Computed values

compound  space group  system  method  remark  result  lab value
rhombohedral ZnIn2SnO6  R3  -  DFT-PBEsol  -  lowest zone-center optical phonon frequency (negative if imaginary) 109.9 1/cm  -
NaLi2Se3S6  Imm2  -  DFT (r2SCAN)  -  theoretical band gap 0.00 eV  -
monoclinic BaCaSiS4  P2_1/m  -  DFT (r2SCAN)  -  average bond length from Si to its 4 closest atoms 2.119 Å  -
Ge3Se4O2  P1  +1.2% biaxial strain in the (010) plane  DD-r2SCANH  -  theoretical band gap 2.51 eV  -
rhombohedral V2AuC  R-3m  -  DFT (r2SCAN)  -  formation energy per atom -0.46 eV/atom  -
monoclinic CdH4O2Br2  C2/m  -  GW (G₀W₀@r2SCAN)  -  theoretical band gap 5.71 eV  -
BeZnSe2  R-3m  -  hybrid DFT (HSE06)  doubtful  theoretical minimum vertical band gap 0.594 eV  -
orthorhombic InAlBSb3  Pmn2_1  -  optB88-vdW  doubtful: it includes the strain energy of another functional's geometry  formation energy per atom 0.15 eV/atom  -
tetragonal Zr2Al  I4/mcm  -  HISS  -  theoretical band gap 0.00 eV  Zr2Al (phase not stated): band gap = 0 eV (metallic, no gap)
griceite (LiF)  -  +1.6% biaxial (110) strain at constant perpendicular cell length  WC  -  theoretical minimum vertical band gap 8.771 eV  unstrained LiF (Fm-3m): band gap = 13.6 eV (direct)
orthorhombic ordered AlAs0.75Sb0.25  Pmm2  -0.5% biaxial strain parallel to (001)  DD-r2SCANH  -  theoretical band gap 1.59 eV  -
trigonal RhAuSn2  P-3m1  -  r2SCAN+rVV10  -  out-of-plane (c-axis) ρλ product 18.34 10⁻¹⁶ Ω m²  -
tetragonal MgScTi  P4/nmm  at the lattice parameters of MgScZr  r2SCAN-L  -  DOS within ~0.2 eV of EF 1.397 states/eV per atom  -
hexagonal MoRh  P-6m2  -  r2SCAN+SOC  -  volume 14.5 Å3/atom  -
hcp Ti  -  -  DFT (r2SCAN)  -  volume 17.3 Å3/atom  volume = 17.66 Å³/atom (diffraction)
tetragonal Ag2ZnGeTe4  I-4  -  DFT-PBEsol  -  Voigt–Reuss–Hill shear modulus 17.27 GPa; Hill-averaged Young's modulus 46.38 GPa; c11 64.84 GPa; c12 42.26 GPa; c13 41.99 GPa; c33 60.61 GPa  -